Computed values

DFT (PBE) predicts that full-Heusler NbFe2Al in Fm-3m (+1.5% biaxial strain in the (001) plane) has a strain energy of 7.132 meV/atom and a mean in-plane stress σ_∥ (positive = tensile) of 6.160 GPa.
PET-MAD-S 1.6+D3(BJ) (machine-learned potential) predicts that Ga3AlSbPAs2 in #6 (-1.5% isotropic strain within the (001) plane) has a mean atomic volume of 22.7 Å³ per atom.
DFT (PBE) predicts that ZnSnCSe in #24 (uniaxial strain ∥ [010]: +1.5%) has a mean atomic volume of 20.0 Å³ per atom.
DFT (PBE) gives Ca2NdIn in #225 a density of states within about 0.2 eV of the Fermi energy of 2.358 states/eV per atom, an average electron speed at the Fermi level of 1.200 10⁵ m/s, a spin polarization ratio near the Fermi energy of 82.97 % and a highest spin magnetic moment among all atomic sites of 3.466 μB.
In the lab, CoZrH3 (Cmcm) shows a = 3.527, b = 10.463, c = 4.343 Å (powder, 298 K, diffraction, on the paper's own axes) and a density of 6.5 g/cm³. rev-vdW-DF2 gives CoZrH3 in Cmcm (no spin) an a of 3.522 Å, a unit-cell edge length b of 10.36 Å, a length of lattice vector c of 4.266 Å, a mass density of 6.537 g/cm³ and a mean nearest-neighbor separation of 1.741 Å.
EAM (force field) gives B2 NiAl in #221 (uniaxial strain ∥ [111]: -1%) a strain energy of 0.710 meV/atom and a uniaxial stress (tension positive) of -1.741 GPa.
PBE+D3(BJ) gives BiTeI in #14 an average nearest-neighbor distance at the 4-coordinate Bi site of 3.091 Å.
PBE+D3(BJ) gives KBSi2O6 in #19 (at 4.5 GPa) a theoretical minimum vertical band gap of 5.983 eV.
r2SCAN+rVV10 gives WSSe in #164 (P-3m1 ordered phase, 15% dissimilar pairs) (remark: doubtful: it includes the strain energy of another functional's geometry) a relative energy E_rel (reference: P3m1 ordering) of 2.072 meV/atom.
DFT (PBEsol) predicts that ZrSi2Ge3 in #119 (remark: without LO-TO splitting) has a maximum zone-center phonon frequency (no LO-TO splitting) of 359 1/cm.
PBE+D3(BJ) gives 1T-TiTe2 (remark: doubtful) a Drude plasma energy ħω_p along the c axis of 2.285 eV.
hybrid DFT (HSE06) gives MoO2 in #136 (using the PbO2 cell parameters) a magnetic moment per atom of 0.67 μB/atom.
DFT (LDA) gives δ-TiH2 in #225 (uniaxial strain ∥ [111]: +2.4%) a density of states within about 0.2 eV of the Fermi energy of 0.515 states/eV per atom, an average electron speed at the Fermi level of 1.916 10⁵ m/s, a strain energy of -0.717 meV/atom and a uniaxial stress (tension positive) of 0.006 GPa.
In experiments on AgCl (Fm-3m), the static permittivity is 11.2 (298 K, at 1 MHz). DFT (LDA) gives rock-salt AgCl in #225 a static dielectric constant of 11.3.
PBE+U predicts that HgNi2P2O8 in Fddd has a mean atomic volume of 12.4 Å³ per atom.
PBE+D3(BJ) gives AlBNP in #187 (-2% isotropic strain within the (0001) plane) (remark: doubtful: the gap is so narrow that the bands may be crossed or inverted) a theoretical minimum vertical band gap of 0.420 eV.